Computed values

At the r2SCAN meta-GGA level, GaInTe5 (I-4) (temperature: 300) shows a largest principal value of the r2SCAN BTE lattice thermal conductivity tensor at room temperature of 2.75 W/m·K, an isotopically pure average lattice thermal conductivity at room temperature (r2SCAN, BTE) of 2.03 W/m·K, a 4ph scattering rate Γ_4ph normalised by the total rate for heat-carrying modes at room temperature (BTE with r2SCAN force constants) of 10.1 %, a phonon mean free path at 50% cumulative lattice thermal conductivity at room temperature (BTE, r2SCAN) of 52.3 nm, a BTE-calculated LTC along the a axis at room temperature using r2SCAN of 1.64 W/m·K and a lattice thermal conductivity along the b axis at room temperature (BTE, r2SCAN) of 1.64 W/m·K.

According to r2SCAN meta-GGA, ordered Hf0.5Zr0.5O2 (P21) (temperature: 300) has a largest principal value of the r2SCAN BTE lattice thermal conductivity tensor at room temperature of 9.85 W/m·K, an isotopically pure average lattice thermal conductivity at room temperature (r2SCAN, BTE) of 8.64 W/m·K, a 4ph scattering rate Γ_4ph normalised by the total rate for heat-carrying modes at room temperature (BTE with r2SCAN force constants) of 2.6 %, a phonon mean free path at 50% cumulative lattice thermal conductivity at room temperature (BTE, r2SCAN) of 46.3 nm, a BTE-calculated LTC along the a axis at room temperature using r2SCAN of 8.06 W/m·K and a lattice thermal conductivity along the b axis at room temperature (BTE, r2SCAN) of 9.85 W/m·K.

At the r2SCAN meta-GGA level, γ-B3LaO6 (temperature: 300) shows a largest principal value of the r2SCAN BTE lattice thermal conductivity tensor at room temperature of 9.47 W/m·K, an isotopically pure average lattice thermal conductivity at room temperature (r2SCAN, BTE) of 7.59 W/m·K, a 4ph scattering rate Γ_4ph normalised by the total rate for heat-carrying modes at room temperature (BTE with r2SCAN force constants) of 3.0 %, a phonon mean free path at 50% cumulative lattice thermal conductivity at room temperature (BTE, r2SCAN) of 32.4 nm, a BTE-calculated LTC along the a axis at room temperature using r2SCAN of 5.81 W/m·K and a lattice thermal conductivity along the b axis at room temperature (BTE, r2SCAN) of 7.12 W/m·K.

According to r2SCAN meta-GGA, Hf2O9P2 (Cmce) has a largest principal value of the r2SCAN BTE lattice thermal conductivity tensor at room temperature of 7.65 W/m·K.

According to r²SCAN+rVV10, Ga3LiP4Sn (P63mc) has a largest principal value of the r2SCAN BTE lattice thermal conductivity tensor at room temperature of 21.14 W/m·K.

According to r²SCAN+rVV10, Ru2ZrGe (Fm-3m) (temperature: 300) has a largest principal value of the r2SCAN BTE lattice thermal conductivity tensor at room temperature of 19.62 W/m·K, an isotopically pure average lattice thermal conductivity at room temperature (r2SCAN, BTE) of 24.70 W/m·K, a 4ph scattering rate Γ_4ph normalised by the total rate for heat-carrying modes at room temperature (BTE with r2SCAN force constants) of 10.8 %, a phonon mean free path at 50% cumulative lattice thermal conductivity at room temperature (BTE, r2SCAN) of 24.7 nm, a BTE-calculated LTC along the a axis at room temperature using r2SCAN of 19.62 W/m·K and a lattice thermal conductivity along the b axis at room temperature (BTE, r2SCAN) of 19.62 W/m·K.

At the r2SCAN meta-GGA level, Ga2GeN4Zn (I-42m) (temperature: 300) shows a largest principal value of the r2SCAN BTE lattice thermal conductivity tensor at room temperature of 88.56 W/m·K, an isotopically pure average lattice thermal conductivity at room temperature (r2SCAN, BTE) of 95.30 W/m·K, a 4ph scattering rate Γ_4ph normalised by the total rate for heat-carrying modes at room temperature (BTE with r2SCAN force constants) of 3.4 %, a phonon mean free path at 50% cumulative lattice thermal conductivity at room temperature (BTE, r2SCAN) of 330.4 nm, a BTE-calculated LTC along the a axis at room temperature using r2SCAN of 84.66 W/m·K and a lattice thermal conductivity along the b axis at room temperature (BTE, r2SCAN) of 84.66 W/m·K.

At the r2SCAN meta-GGA level, Al2BeGeN4 (Pmn21) (temperature: 300) shows a largest principal value of the r2SCAN BTE lattice thermal conductivity tensor at room temperature of 78.70 W/m·K, an isotopically pure average lattice thermal conductivity at room temperature (r2SCAN, BTE) of 84.56 W/m·K, a 4ph scattering rate Γ_4ph normalised by the total rate for heat-carrying modes at room temperature (BTE with r2SCAN force constants) of 1.4 %, a phonon mean free path at 50% cumulative lattice thermal conductivity at room temperature (BTE, r2SCAN) of 310.0 nm, a BTE-calculated LTC along the a axis at room temperature using r2SCAN of 78.70 W/m·K and a lattice thermal conductivity along the b axis at room temperature (BTE, r2SCAN) of 74.85 W/m·K.

At the r2SCAN meta-GGA level, Ag2AsCuS4 (Pc) shows a largest principal value of the r2SCAN BTE lattice thermal conductivity tensor at room temperature of 0.49 W/m·K.

At the r²SCAN+rVV10 level, SSeTi (R3m) (temperature: 300) shows a largest principal value of the r2SCAN BTE lattice thermal conductivity tensor at room temperature of 4.01 W/m·K, an isotopically pure average lattice thermal conductivity at room temperature (r2SCAN, BTE) of 3.91 W/m·K, a 4ph scattering rate Γ_4ph normalised by the total rate for heat-carrying modes at room temperature (BTE with r2SCAN force constants) of 4.0 %, a phonon mean free path at 50% cumulative lattice thermal conductivity at room temperature (BTE, r2SCAN) of 56.5 nm, a BTE-calculated LTC along the a axis at room temperature using r2SCAN of 4.01 W/m·K and a lattice thermal conductivity along the b axis at room temperature (BTE, r2SCAN) of 4.01 W/m·K. In experiments on SSeTi (alloy, P-3m1), the thermal conductivity is 0.96 W/(m K) (300 K, less the electrons' part).

According to r²SCAN+rVV10, Ga2InN3 (Pna21) has a largest principal value of the r2SCAN BTE lattice thermal conductivity tensor at room temperature of 68.28 W/m·K and a κ_L enhancement of the isotopically pure crystal over natural abundance at room temperature in r2SCAN with van der Waals interactions of 7.7 %.

According to r2SCAN meta-GGA, zinc-blende GaN (F-43m) (temperature: 300) has a largest principal value of the r2SCAN BTE lattice thermal conductivity tensor at room temperature of 224.11 W/m·K, an isotopically pure average lattice thermal conductivity at room temperature (r2SCAN, BTE) of 322.78 W/m·K, a 4ph scattering rate Γ_4ph normalised by the total rate for heat-carrying modes at room temperature (BTE with r2SCAN force constants) of 5.8 %, a phonon mean free path at 50% cumulative lattice thermal conductivity at room temperature (BTE, r2SCAN) of 291.8 nm, a BTE-calculated LTC along the a axis at room temperature using r2SCAN of 224.11 W/m·K and a lattice thermal conductivity along the b axis at room temperature (BTE, r2SCAN) of 224.11 W/m·K. Measurements on GaN (P63mc) find a thermal conductivity of 2 W/(cm K) (single crystal, 1e+18 carriers per cm³, in the basal plane, 298 K, n-type, laser flash).

At the r2SCAN meta-GGA level, rock-salt YN (Fm-3m) shows a largest principal value of the r2SCAN BTE lattice thermal conductivity tensor at room temperature of 21.22 W/m·K.

At the r²SCAN+rVV10 level, GeSbTe4Y (Pnma) (temperature: 300) shows a largest principal value of the r2SCAN BTE lattice thermal conductivity tensor at room temperature of 1.46 W/m·K, an isotopically pure average lattice thermal conductivity at room temperature (r2SCAN, BTE) of 0.96 W/m·K, a 4ph scattering rate Γ_4ph normalised by the total rate for heat-carrying modes at room temperature (BTE with r2SCAN force constants) of 11.0 %, a phonon mean free path at 50% cumulative lattice thermal conductivity at room temperature (BTE, r2SCAN) of 13.7 nm, a BTE-calculated LTC along the a axis at room temperature using r2SCAN of 0.65 W/m·K and a lattice thermal conductivity along the b axis at room temperature (BTE, r2SCAN) of 1.46 W/m·K.

According to r2SCAN meta-GGA, majindeite (Mg2Mo3O8) (temperature: 300) has a largest principal value of the r2SCAN BTE lattice thermal conductivity tensor at room temperature of 22.41 W/m·K, an isotopically pure average lattice thermal conductivity at room temperature (r2SCAN, BTE) of 19.94 W/m·K, a 4ph scattering rate Γ_4ph normalised by the total rate for heat-carrying modes at room temperature (BTE with r2SCAN force constants) of 1.8 %, a phonon mean free path at 50% cumulative lattice thermal conductivity at room temperature (BTE, r2SCAN) of 77.2 nm, a BTE-calculated LTC along the a axis at room temperature using r2SCAN of 22.41 W/m·K and a lattice thermal conductivity along the b axis at room temperature (BTE, r2SCAN) of 22.41 W/m·K.

At the r²SCAN+rVV10 level, Cu2In2Te3S (C2) shows a largest principal value of the r2SCAN BTE lattice thermal conductivity tensor at room temperature of 5.82 W/m·K.

According to r2SCAN meta-GGA, α-O4SnW (temperature: 300) has a largest principal value of the r2SCAN BTE lattice thermal conductivity tensor at room temperature of 2.08 W/m·K, an isotopically pure average lattice thermal conductivity at room temperature (r2SCAN, BTE) of 1.93 W/m·K, a 4ph scattering rate Γ_4ph normalised by the total rate for heat-carrying modes at room temperature (BTE with r2SCAN force constants) of 18.2 %, a phonon mean free path at 50% cumulative lattice thermal conductivity at room temperature (BTE, r2SCAN) of 2.0 nm, a BTE-calculated LTC along the a axis at room temperature using r2SCAN of 2.08 W/m·K and a lattice thermal conductivity along the b axis at room temperature (BTE, r2SCAN) of 1.86 W/m·K.

According to r²SCAN+rVV10, B1 MgSe has a largest principal value of the r2SCAN BTE lattice thermal conductivity tensor at room temperature of 12.15 W/m·K.

At the r2SCAN meta-GGA level, Ag2HgSiTe4 (Pc) (temperature: 300) shows a largest principal value of the r2SCAN BTE lattice thermal conductivity tensor at room temperature of 0.47 W/m·K, an isotopically pure average lattice thermal conductivity at room temperature (r2SCAN, BTE) of 0.47 W/m·K, a 4ph scattering rate Γ_4ph normalised by the total rate for heat-carrying modes at room temperature (BTE with r2SCAN force constants) of 29.2 %, a phonon mean free path at 50% cumulative lattice thermal conductivity at room temperature (BTE, r2SCAN) of 57.5 nm, a BTE-calculated LTC along the a axis at room temperature using r2SCAN of 0.47 W/m·K and a lattice thermal conductivity along the b axis at room temperature (BTE, r2SCAN) of 0.44 W/m·K.

At the r2SCAN meta-GGA level, Mg2TiO3 (P63/mmc) (temperature: 300) shows a largest principal value of the r2SCAN BTE lattice thermal conductivity tensor at room temperature of 46.83 W/m·K, an isotopically pure average lattice thermal conductivity at room temperature (r2SCAN, BTE) of 47.51 W/m·K, a 4ph scattering rate Γ_4ph normalised by the total rate for heat-carrying modes at room temperature (BTE with r2SCAN force constants) of 6.8 %, a phonon mean free path at 50% cumulative lattice thermal conductivity at room temperature (BTE, r2SCAN) of 29.0 nm, a BTE-calculated LTC along the a axis at room temperature using r2SCAN of 46.83 W/m·K and a lattice thermal conductivity along the b axis at room temperature (BTE, r2SCAN) of 46.83 W/m·K.

According to r²SCAN+rVV10, AlAuTe4Zn2 (Pmn21) (temperature: 300) has a largest principal value of the r2SCAN BTE lattice thermal conductivity tensor at room temperature of 1.38 W/m·K, an isotopically pure average lattice thermal conductivity at room temperature (r2SCAN, BTE) of 1.25 W/m·K, a 4ph scattering rate Γ_4ph normalised by the total rate for heat-carrying modes at room temperature (BTE with r2SCAN force constants) of 27.2 %, a phonon mean free path at 50% cumulative lattice thermal conductivity at room temperature (BTE, r2SCAN) of 63.6 nm, a BTE-calculated LTC along the a axis at room temperature using r2SCAN of 1.38 W/m·K and a lattice thermal conductivity along the b axis at room temperature (BTE, r2SCAN) of 1.03 W/m·K.

At the r2SCAN meta-GGA level, K2S4Si (P-1) (temperature: 300) shows a largest principal value of the r2SCAN BTE lattice thermal conductivity tensor at room temperature of 0.73 W/m·K, an isotopically pure average lattice thermal conductivity at room temperature (r2SCAN, BTE) of 0.61 W/m·K, a 4ph scattering rate Γ_4ph normalised by the total rate for heat-carrying modes at room temperature (BTE with r2SCAN force constants) of 16.1 %, a phonon mean free path at 50% cumulative lattice thermal conductivity at room temperature (BTE, r2SCAN) of 10.1 nm, a BTE-calculated LTC along the a axis at room temperature using r2SCAN of 0.59 W/m·K and a lattice thermal conductivity along the b axis at room temperature (BTE, r2SCAN) of 0.56 W/m·K.

According to r2SCAN meta-GGA, La3InPo6 (Cmc21) (temperature: 300) has a largest principal value of the r2SCAN BTE lattice thermal conductivity tensor at room temperature of 1.06 W/m·K, an isotopically pure average lattice thermal conductivity at room temperature (r2SCAN, BTE) of 0.98 W/m·K, a 4ph scattering rate Γ_4ph normalised by the total rate for heat-carrying modes at room temperature (BTE with r2SCAN force constants) of 7.5 %, a phonon mean free path at 50% cumulative lattice thermal conductivity at room temperature (BTE, r2SCAN) of 55.0 nm, a BTE-calculated LTC along the a axis at room temperature using r2SCAN of 1.06 W/m·K and a lattice thermal conductivity along the b axis at room temperature (BTE, r2SCAN) of 0.90 W/m·K.

According to r2SCAN meta-GGA, SbScTe3 (Fddd) (temperature: 300) has a largest principal value of the r2SCAN BTE lattice thermal conductivity tensor at room temperature of 1.52 W/m·K, an isotopically pure average lattice thermal conductivity at room temperature (r2SCAN, BTE) of 1.36 W/m·K, a 4ph scattering rate Γ_4ph normalised by the total rate for heat-carrying modes at room temperature (BTE with r2SCAN force constants) of 8.2 %, a phonon mean free path at 50% cumulative lattice thermal conductivity at room temperature (BTE, r2SCAN) of 34.5 nm, a BTE-calculated LTC along the a axis at room temperature using r2SCAN of 1.48 W/m·K and a lattice thermal conductivity along the b axis at room temperature (BTE, r2SCAN) of 1.52 W/m·K.

According to r2SCAN meta-GGA, CaCo2Sb3TiV (P3m1) (temperature: 300) has a largest principal value of the r2SCAN BTE lattice thermal conductivity tensor at room temperature of 8.89 W/m·K, an isotopically pure average lattice thermal conductivity at room temperature (r2SCAN, BTE) of 7.42 W/m·K, a 4ph scattering rate Γ_4ph normalised by the total rate for heat-carrying modes at room temperature (BTE with r2SCAN force constants) of 4.5 %, a phonon mean free path at 50% cumulative lattice thermal conductivity at room temperature (BTE, r2SCAN) of 50.6 nm, a BTE-calculated LTC along the a axis at room temperature using r2SCAN of 8.89 W/m·K and a lattice thermal conductivity along the b axis at room temperature (BTE, r2SCAN) of 8.89 W/m·K.

According to r²SCAN+rVV10, Cd3Hg3Sb3Se12SnTl (R3) (temperature: 300) has a largest principal value of the r2SCAN BTE lattice thermal conductivity tensor at room temperature of 0.36 W/m·K, an isotopically pure average lattice thermal conductivity at room temperature (r2SCAN, BTE) of 0.28 W/m·K, a 4ph scattering rate Γ_4ph normalised by the total rate for heat-carrying modes at room temperature (BTE with r2SCAN force constants) of 24.5 %, a phonon mean free path at 50% cumulative lattice thermal conductivity at room temperature (BTE, r2SCAN) of 6.4 nm, a BTE-calculated LTC along the a axis at room temperature using r2SCAN of 0.23 W/m·K and a lattice thermal conductivity along the b axis at room temperature (BTE, r2SCAN) of 0.23 W/m·K.

According to r2SCAN meta-GGA, Mg2Mn3O8 (R-3m) (temperature: 300) (remark: without scattering by spins) has a largest principal value of the r2SCAN BTE lattice thermal conductivity tensor at room temperature of 25.80 W/m·K, an isotopically pure average lattice thermal conductivity at room temperature (r2SCAN, BTE) of 22.62 W/m·K, a BTE-calculated LTC along the a axis at room temperature using r2SCAN of 25.80 W/m·K, a lattice thermal conductivity along the b axis at room temperature (BTE, r2SCAN) of 25.80 W/m·K and a c-axis κ_lat at room temperature from first-principles Boltzmann transport (r²SCAN) of 15.90 W/m·K.

At the r2SCAN meta-GGA level, Ca2InLuTe4 (Cmmm) (temperature: 300) shows a largest principal value of the r2SCAN BTE lattice thermal conductivity tensor at room temperature of 2.73 W/m·K, an isotopically pure average lattice thermal conductivity at room temperature (r2SCAN, BTE) of 2.49 W/m·K, a 4-phonon to total scattering rate ratio τ_4ph⁻¹/τ_tot⁻¹ for heat-carrying modes at room temperature (r2SCAN) of 15 %, a phonon mean free path at 50% cumulative lattice thermal conductivity at room temperature (BTE, r2SCAN) of 18.2 nm, a BTE-calculated LTC along the a axis at room temperature using r2SCAN of 2.37 W/m·K and a lattice thermal conductivity along the b axis at room temperature (BTE, r2SCAN) of 2.28 W/m·K.

According to r2SCAN meta-GGA, CdCu2GeS3Te (Cm) has a largest principal value of the r2SCAN BTE lattice thermal conductivity tensor at room temperature of 3.94 W/m·K.

According to r2SCAN meta-GGA, BaMnO3 (Pnma) (temperature: 300) (remark: without scattering by spins) has a largest principal value of the r2SCAN BTE lattice thermal conductivity tensor at room temperature of 30.77 W/m·K, an isotopically pure average lattice thermal conductivity at room temperature (r2SCAN, BTE) of 12.20 W/m·K, a BTE-calculated LTC along the a axis at room temperature using r2SCAN of 30.77 W/m·K, a lattice thermal conductivity along the b axis at room temperature (BTE, r2SCAN) of 2.33 W/m·K and a c-axis κ_lat at room temperature from first-principles Boltzmann transport (r²SCAN) of 2.47 W/m·K.

At the r2SCAN meta-GGA level, AlGaO3 (R3c) (temperature: 300) shows a largest principal value of the r2SCAN BTE lattice thermal conductivity tensor at room temperature of 19.10 W/m·K, an isotopically pure average lattice thermal conductivity at room temperature (r2SCAN, BTE) of 17.29 W/m·K, a 4ph scattering rate Γ_4ph normalised by the total rate for heat-carrying modes at room temperature (BTE with r2SCAN force constants) of 3.0 %, a phonon mean free path at 50% cumulative lattice thermal conductivity at room temperature (BTE, r2SCAN) of 83.4 nm, a BTE-calculated LTC along the a axis at room temperature using r2SCAN of 16.19 W/m·K and a lattice thermal conductivity along the b axis at room temperature (BTE, r2SCAN) of 16.19 W/m·K.

According to r²SCAN+rVV10, CuO2Pt (Pmna) (temperature: 300) (remark: without scattering by spins) has a largest principal value of the r2SCAN BTE lattice thermal conductivity tensor at room temperature of 57.35 W/m·K, an isotopically pure average lattice thermal conductivity at room temperature (r2SCAN, BTE) of 52.39 W/m·K, a BTE-calculated LTC along the a axis at room temperature using r2SCAN of 57.35 W/m·K, a lattice thermal conductivity along the b axis at room temperature (BTE, r2SCAN) of 42.22 W/m·K and a c-axis κ_lat at room temperature from first-principles Boltzmann transport (r²SCAN) of 54.13 W/m·K.